DFT results

r2SCAN run on face-centered cubic copper, (001) face, 5.5 Å film finished: WF = 4.6 eV [expt.: work function = 4.59 eV (fcc, single crystal, (001) face)]
LDA run on SnHfS₂Se₂ (space group #8), two-dimensional (2D) nanosheet, 2 layers finished: WF = 6.1 eV
PBE run on hcp cobalt, (101̄0) face, 8.6 Å film finished: WF = 4.7 eV [expt.: Co (P63/mmc): work function = 5 eV (approximate mid-value of reported values)]
PW91 run on Cu₂Ni (space group #139), (001) face, 15.8 Å film finished: WF = 4.5 eV
WC run on PbZn (space group #221), (110) face, 10.4 Å film finished: WF = 3.8 eV
LDA run on carbon (C) (space group #166), two-dimensional (2D) nanosheet, 1 layer finished: WF = 4.6 eV [expt.: C (graphene, P63/mmc): work function = 4.6 eV (monolayer)]
PBE run on Hf2VRh (space group P4/mmm), (110) surface, 9.1 Å film finished: WF = 4.2 eV
r2SCAN run on NbTa₅ (space group #10), (100) face, 5.7 Å film finished: WF = 3.6 eV
optB88-vdW run on CrWNb₂N₂ (space group #99), (110) face, 8.7 Å film (remark: doubtful) finished: WF = 3.8 eV
RPBE run on Si₂CGe (space group #160), (112̄0) face, 8.4 Å film finished: WF = 4.2 eV
r2SCAN run on rock-salt niobium carbide (space group #225), (001) face, 9.0 Å film finished: WF = 3.5 eV [expt.: NbC (Fm-3m): work function = 3.8 eV]
PBEsol run on W, (110) film, about 9 Å thick, with In for the outermost W finished: WF = 4.0 eV
PBEsol run on CrTiC₂ (space group #166), (112̄0) face, 5.9 Å film (remark: doubtful) finished: WF = 4.4 eV
r2SCAN+SOC run on ZrWSi₂ (space group #26), (010) face, 5.0 Å film finished: WF = 4.1 eV
PBE run on MoSiC2 (space group P63mc), (11-20) surface, 4.7 Å film finished: WF = 4.7 eV
RPBE run on molybdenum phosphide (MoP) (space group #187), (112̄0) face, 8.1 Å film finished: WF = 4.4 eV